DFT results

Task: estimate the MACE-MPA-0 (machine-learned potential) result for TaV6Zr (Amm2).
Answer: volume 15.2 Å³/atom

Q: What does r2SCAN give for Ta7W5 (Cmmm)?
A: The volume is 17.1 Å³/atom.

Q: What does r2SCAN give for Ba3SrV2O8 (Amm2)?
A: The volume is 14.5 Å³/atom.

Q: What does MACE-MPA-0+D3(BJ) (machine-learned potential) give for Cs2NpI6 (Fm-3m)?
A: The volume is 45.3 Å³/atom.

Task: estimate the HSE06 result for AgAu3Hg10Mg2 (Cm).
Answer: volume 22.9 Å³/atom

Task: estimate the rVV10 result for C9H5N (P-1).
Answer: volume 10.8 Å³/atom
As measured, it has a volume of 11.57 Å³/atom (173 K, diffraction).

Q: What does r2SCAN+D3(BJ) give for C6H14N4O4S2 (P-1) (at 1 GPa)?
A: The volume is 9.3 Å³/atom.
Measurements on C6H14N4O4S2 (P-1) at ambient pressure find a volume of 10.37 Å³/atom (100 K, diffraction).

Q: What does PBEsol give for Mo3Nb3Ni2 (P4mm)?
A: The volume is 15.0 Å³/atom.

Q: What does r2SCAN give for Al2Co5V (R-3m) (remark: doubtful)?
A: The volume is 11.5 Å³/atom.

Q: What does PBEsol give for AuCu2GeTe4 (I-42m) (+3% (001) biaxial strain)?
A: The volume is 27.2 Å³/atom.

Task: estimate the PBEsol result for PtS4Sn (I41md).
Answer: volume 20.6 Å³/atom

Q: What does PET-MAD-S 1.6 (machine-learned potential) give for ordered In0.25Ga0.75Sb0.5As0.5 (P3m1)?
A: The volume is 27.3 Å³/atom.

Q: What does HSEsol give for Fe5Pt4Co (P4/mmm)?
A: The volume is 13.3 Å³/atom.

Q: What does PBEsol give for AlLaO8Ta2 (P2)?
A: The volume is 12.0 Å³/atom.

Task: estimate the EAM (force field) result for Co2Cu3Pd2 (Imm2).
Answer: volume 12.6 Å³/atom

Q: What does r2SCAN+rVV10 give for C8H7BrO2Ru (P-1)?
A: The volume is 11.6 Å³/atom.
Measurements on it find a volume of 12.71 Å³/atom (298 K, diffraction).

Task: estimate the PBEsol result for Ir3Rh2 (I4/mmm).
Answer: volume 13.8 Å³/atom

Task: estimate the SevenNet-l3i5 (machine-learned potential) result for Ge4LiTiZr4 (P4/m).
Answer: volume 18.8 Å³/atom

Q: What does PBEsol give for Mg2TaN3 (C2/m)?
A: The volume is 10.3 Å³/atom.

Q: What does PBEsol give for S3Sb2 (R-3c) (at 0.5 GPa) (remark: doubtful: it relaxed to a cell whose proportions differ from the given one's by over 8%)?
A: The volume is 25.6 Å³/atom.
Experiment gives S3Sb2 (Pnma) at ambient pressure a volume of 24.38 Å³/atom (293 K, diffraction).

Task: estimate the PBEsol+D3 result for AlGa2P3 (Cm).
Answer: volume 20.3 Å³/atom

Q: What does PBEsol give for BaMg2Cd3 (P4/mmm)?
A: The volume is 24.8 Å³/atom.

Q: What does HSE06 give for Hg2LiSe4Tl (I-42m)?
A: The volume is 28.4 Å³/atom.

Q: What does r2SCAN+rVV10 give for HfSe5Te5W4 (P3m1)?
A: The volume is 24.0 Å³/atom.

Task: estimate the PET-MAD-S 1.6 (machine-learned potential) result for Br6CsI (R-3).
Answer: volume 36.9 Å³/atom

Q: What does r2SCAN give for V4Cu (Fmmm) (at 12 GPa)?
A: The volume is 12.1 Å³/atom.

Task: estimate the PET-OMat-S (machine-learned potential) result for GeIn2S4 (I-4m2).
Answer: volume 22.3 Å³/atom

Task: estimate the LDA result for GePd3 (Fm-3m).
Answer: volume 14.2 Å³/atom

Task: estimate the optB88-vdW result for RuSb4 (C2221).
Answer: volume 27.2 Å³/atom

Task: estimate the r2SCAN+D3(BJ)+SOC result for Al3Zn2 (P-3m1).
Answer: volume 16.9 Å³/atom

Q: What does SevenNet-0 (machine-learned potential) give for Pb5SnSe6 (P-3m1) (+3% biaxial strain in the (11-20) plane)?
A: The volume is 30.7 Å³/atom.

Q: What does r2SCAN give for V3Nb3Ge2Si (P-62m)?
A: The volume is 15.3 Å³/atom.